Calculated properties

With PBEsol, we obtain for ordered Hg0.2Zn0.8S [I-4] (biaxially strained by +1.6% in the (001) plane, cell otherwise fixed) a lowest zone-centre optic mode frequency (negative when imaginary) of 56.28 cm⁻¹.
With vdW-DF-cx, we obtain for CsTl2NbSe4 [I-42m] a harmonic average of the effective mass of holes over crystal directions of 0.571 m_e.
Calculations on Hf3Ru6InGa2 [Immm] with r2SCAN yield a DOS near E_F (about ±0.4 eV) of 0.851 states/eV per atom, a maximum zone-centre phonon frequency ω_max of the modelled cell of 219.2 cm⁻¹ and an enthalpy of mixing ΔH_mix from the Fm-3m end members HfRu2In and HfRu2Ga of 8.369 meV per atom.
With GFN1-xTB (tight binding), we obtain for Si2CGe [P-4m2] (-1% uniaxial strain along [100]) an E_strained − E_unstrained of 1.093 meV per atom and a uniaxial stress (tension positive) of -2.059 GPa.
With HSE06, we obtain for VWAuPt [Pmmm] (in the VWRhPt lattice) a calculated band gap of 0.00 eV.
With PET-MAD-S 1.6 (machine-learned potential), we obtain for KSbTe2 [R3m] a G_VRH of 13.33 GPa, a Hill Young's modulus E_H of 34.08 GPa, a c11 of 41.91 GPa, a c12 of 17.42 GPa, a c13 of 16.52 GPa and a c33 of 45.61 GPa.
With N12, we obtain for Mg2Hg3Se3Te2 [R3m] a lowest zone-centre optic mode frequency (negative when imaginary) of 17.42 cm⁻¹.
With r2SCAN, we obtain for ordered Sc0.5In0.5N [Amm2] a volume per atom of 12.0 Å3/atom.
Calculations on Mg2BN2I [C2/c] with MACE-MPA-0 (machine-learned potential) (remark: without LO-TO splitting) yield a highest Γ-point phonon frequency of 1625 cm⁻¹.
Calculations on P [P2/m] (+0.5% uniaxial strain along [010]) with r2SCAN (remark: doubtful: the gap is so narrow that the bands may be crossed or inverted) yield a calculated lowest direct band-gap energy E_dir of 0.321 eV. As measured, unstrained P (black phosphorus, Cmce) has a band gap of 0.3 eV (direct).
With rev-vdW-DF2, we obtain for AlB2N3 [Cm] (at 5 GPa) a calculated band gap of 2.69 eV.
With PBEsol, we obtain for EuMn2Sb2 [P-3m1] (remark: not the ground state; without LO-TO splitting) a highest Γ-point phonon frequency of 245 cm⁻¹.
With PBEsol, we obtain for scheelite-type potassium pertechnetate a c33 of 35.09 GPa, a c44 of 13.49 GPa, a Poisson's ratio (Voigt–Reuss–Hill average) of 0.276, a longitudinal wave speed c_L in a polycrystal of 3.389 km/s, a transverse acoustic velocity v_T in polycrystalline form of 1.885 km/s and an elastic Debye temperature θ_D of 244.1 K.
With r2SCAN+D3(BJ), we obtain for CaLaAsTe [R3m] (in the CaLaAsSe lattice) (remark: without LO-TO splitting) a highest Γ-point phonon frequency of 237 cm⁻¹.
With PBEsol, we obtain for SrCaSi [F-43m] (remark: without LO-TO splitting) a highest Γ-point phonon frequency of 200 cm⁻¹.
Calculations on ordered PbSi1.5Ge2.5 [R3m] (in the Sn2Si3Ge5 lattice) with r2SCAN yield a calculated band gap of 0.00 eV.
With PBEsol, we obtain for wurtzite-stannite MgCu2SiSe4 (+2.25% shear, axes [010] and [100]) a lowest zone-centre optic mode frequency (negative when imaginary) of 40.90 cm⁻¹.
Calculations on BaSi2 [P6/mmm] (-1% uniaxial strain along [11-20]) with LDA (remark: without LO-TO splitting) yield a highest Γ-point phonon frequency of 442 cm⁻¹. Experimentally, BaSi2 (orthorhombic, Pnma) has a highest zone-centre phonon of 486 cm⁻¹ (film, Raman microscopy).
Calculations on ZrSc2Pt3Pd3In3 [Imm2] ((100) plane strained biaxially by +1%) with HISS yield a volume per atom of 17.7 Å3/atom.
With r2SCAN, we obtain for Ti2WNi [Fm-3m] (under uniaxial strain of +1% in the [001] direction) a DOS near E_F (about ±0.2 eV) of 0.446 states/eV per atom, an average Fermi velocity of 3.194 10⁵ m/s, an E_strained − E_unstrained of 1.027 meV per atom and a uniaxial stress (tension positive) of 2.255 GPa.
Calculations on KCN [Pmmn] (+6.75% shear strain between [001] and [100]) with r2SCAN+D3(BJ) yield an E_strained − E_unstrained of 1.339 meV per atom and a shear stress τ of 0.348 GPa.
With HSE06, we obtain for lithium niobite (LiNbO2) a calculated band gap of 2.45 eV.
Calculations on Ti2V2Au [I4/mmm] with PBEsol yield an incompressibility of 165 GPa.
With SevenNet-0+D3(BJ) (machine-learned potential), we obtain for SrReF6 [R-3] (remark: doubtful: it relaxed to a cell whose proportions differ from the given one's by over 8%) a G_VRH of 6.95 GPa, a Hill Young's modulus E_H of 17.51 GPa, a c11 of 17.00 GPa, a c12 of 4.74 GPa, a c13 of 12.57 GPa and a c33 of 29.37 GPa.
With r2SCAN, we obtain for CuAgCdSnSTe3 [P1] a maximum zone-centre phonon frequency ω_max of the modelled cell of 292.1 cm⁻¹ and an enthalpy of mixing ΔH_mix from the Cm end members Ag2CdSnSTe3 and Cu2CdSnSTe3 of -2.199 meV per atom.
Calculations on molybdenum diboride [P6_3/mmc] with r2SCAN yield a volume per atom of 9.1 Å3/atom. When MoB2 (P6/mmm) is measured, the volume is 8.14 Å³/atom (diffraction).
Calculations on RbK2TlCl4 [P2/m] with SevenNet-l3i5 (machine-learned potential) yield an E_f of -1.77 eV per atom.
With SevenNet-0+D3(BJ) (machine-learned potential), we obtain for Zn2OCl2 [P-3m1] a lowest zone-centre optic mode frequency (negative when imaginary) of -59.55 cm⁻¹.
Calculations on CsAuMgTe2 [Cmme] with r2SCAN yield a volume per atom of 36.4 Å3/atom.
Calculations on lithium niobate [P4mm] with WC yield a calculated lowest direct band-gap energy E_dir of 2.671 eV. When LiNbO3 (R3c) is measured, the smallest direct gap is 3.9 eV (single crystal, 298 K, direct transition).
With PET-MAD-S 1.6 (machine-learned potential), we obtain for Sn3Be3Se4Te2 [P3m1] (remark: without LO-TO splitting) a highest Γ-point phonon frequency of 496 cm⁻¹.
Calculations on tantalum pentoxide [Pmmn] (at 5 gigapascals) with HSE06 yield a d_max from Ta to its first coordination shell of 2.183 Å and a dilatation ΔV/V of -2.132 %.